Computed values

PBE+D3(BJ) predicts that S3SeTiW (space group Cm) has a DOS near E_F (about ±0.4 eV) of 0.527 states/eV per atom.
DFT (PBE) gives fluorite O2Si a heat of formation of -1.54 eV atom⁻¹. As measured, O2Si (phase not stated) has a formation enthalpy of -908.3 kJ/mol, or -3.138 eV/atom (298 K).
DFT (PBE) gives Fe2HfSi2 (space group Pbcm) (-4.5% biaxial strain in the (100) plane, other dimensions held) a mean distance to the closest neighbouring atom of 2.332 Å, a minimum first-shell distance around Hf of 2.639 Å and a largest Hf–ligand distance in the first coordination shell of 3.188 Å.
DFT (PBE) predicts that LaO6RbSrW (space group F-43m) (remark: without LO-TO splitting) has a highest optical phonon frequency at Γ of 831 cm⁻¹.
PBE+D3(BJ) predicts that Sb2Se3 (space group Pnma) has a heat of formation of -0.27 eV atom⁻¹. In the lab, it shows a formation enthalpy of -128.7 kJ/mol (298.15 K, weighted average of two determinations, calorimetry).
DFT (PBEsol) predicts that HgTe6Zn5 (space group Cm) has a V/N of 28.9 Å³ per atom.
PBE+D3(BJ) predicts that Bi2Te3-type In2Te3 (space group R-3m) has a density of states at the Fermi level of 0.239 states/eV per atom, a VRH shear modulus G of 16.99 GPa, a Hill-averaged Young's modulus of 45.01 GPa, an elastic stiffness coefficient c11 of 77.24 GPa, an elastic stiffness coefficient c12 of 30.88 GPa and an elastic stiffness coefficient c13 of 29.48 GPa.
WC gives ordered Mg0.5Cd0.5Sc2O4 (space group F-43m) a V/N of 12.4 Å³ per atom.
DFT-LDA predicts that C2NbP (space group P63mc) (at 1 GPa) has a V/N of 11.2 Å³ per atom.
DFT-LDA predicts that CsKO (space group F-43m) has a heat of formation of -1.25 eV atom⁻¹.
rev-vdW-DF2 gives rock-salt SbY (remark: without LO-TO splitting) a highest optical phonon frequency at Γ of 162 cm⁻¹.
MACE-MPA-0+D3(BJ) (machine-learned potential) gives Al2O6PbZr (space group R32) a heat of formation of -2.76 eV atom⁻¹.
HSE06@PBE predicts that w-BN (space group P63mc) (+0.75% biaxial strain in the (0001) plane) has a calculated band gap E_g of 6.67 eV. Experimentally, unstrained BN (hexagonal, P63/mmc) has a band gap of 6.4 eV (approximate).
revPBE gives fcc Co (+1.5% uniaxial strain along [111]) a total magnetic moment per atom of 1.68 μB/atom. Experiment gives unstrained Co (fcc, Fm-3m) a saturation moment per atom of 1.7 μB (approximate value).
optB88-vdW gives CNa4S6Si (space group C2) (remark: doubtful) a directionally averaged hole effective mass (harmonic mean) of 1.627 m_e.
rev-vdW-DF2 gives La2Ti2O7 (space group Cmc21) (-2.25% biaxial strain in the (001) plane) a calculated band gap E_g of 3.04 eV. Experiment gives unstrained La2Ti2O7 (P21) an optical gap of 4.0 eV.
DFT-LDA predicts that MgMn2Se4 (space group Fd-3m) (spins alternating (001) planes) has a calculated band gap E_g of 0.00 eV.
DFT (PBEsol) gives Ba2O9SrTi3 (space group P4mm) (+1.6% biaxial strain in the (001) plane) (remark: doubtful) a directionally averaged hole effective mass (harmonic mean) of 1.201 m_e.
PBE+D3(BJ)-ATM gives CFKO3Sr (space group P-6m2) a V/N of 16.3 Å³ per atom. In experiments on it, the volume is 16.07 Å³/atom (293 K, diffraction).
PBE+D3(BJ) gives cinnabar-type HgO (+1.5% biaxial strain in the (0001) plane, other dimensions held) (remark: without LO-TO splitting) a highest optical phonon frequency at Γ of 556 cm⁻¹.
r2SCAN+rVV10 predicts that CrN2Zr (space group P-6m2) has a total magnetic moment per atom of 0.56 μB/atom.
optB88-vdW gives IPTa4 (space group P4mm) a V/N of 20.3 Å³ per atom.
DFT (PBEsol) predicts that As2AuIn (space group P4/mmm) has a DOS near E_F (about ±0.2 eV) of 0.463 states/eV per atom and an avg. Fermi velocity v_F of 8.942 10⁵ m/s.
PBE+D3(BJ) predicts that O4Sn3Zn (space group Fmm2) has a mass density of 5.894 g/cm3, a mean distance to the closest neighbouring atom of 2.081 Å, a lattice parameter a of 7.364 Å, a unit-cell edge length b of 8.024 Å and a cell parameter along the c axis of 9.260 Å.
DFT (PBE) predicts that C3In3Sc (space group P63/mmc) has a wavenumber of the lowest-lying optical phonon at the Brillouin zone centre (negative if imaginary) of 36.00 cm⁻¹.
DFT (PBE) predicts that 2H-AgGaO2 (-2.4% biaxial strain in the (0001) plane) has an elastic strain energy of 13.71 meV per atom and a mean in-plane stress (negative in compression) of -7.360 GPa.
PET-OMat-S (machine-learned potential) predicts that Cu3Ge (space group P-6m2) (+1.5% biaxial strain in the (0001) plane) has an elastic strain energy of 3.194 meV per atom and a mean in-plane stress (negative in compression) of 2.318 GPa.
SevenNet-l3i5 (machine-learned potential) predicts that Al3N8Ta3 (space group P-6) has a compression modulus of 130 GPa.
r2SCAN+D3(BJ) gives InGa2N3 (space group I-4m2) a V/N of 12.6 Å³ per atom.
MACE-MPA-0 (machine-learned potential) predicts that ordered In0.125Ga0.875P0.625As0.375 (space group Cm) (remark: without LO-TO splitting) has a highest optical phonon frequency at Γ of 357 cm⁻¹.
DFT-LDA gives AgAl6MoTi (space group P2) (at 7.5 GPa) a calculated band gap E_g of 0.00 eV.
Stillinger-Weber (force field) gives ordered Cd0.25Zn0.75Se0.5Te0.5 (space group Pm) (remark: without LO-TO splitting) a highest optical phonon frequency at Γ of 317 cm⁻¹.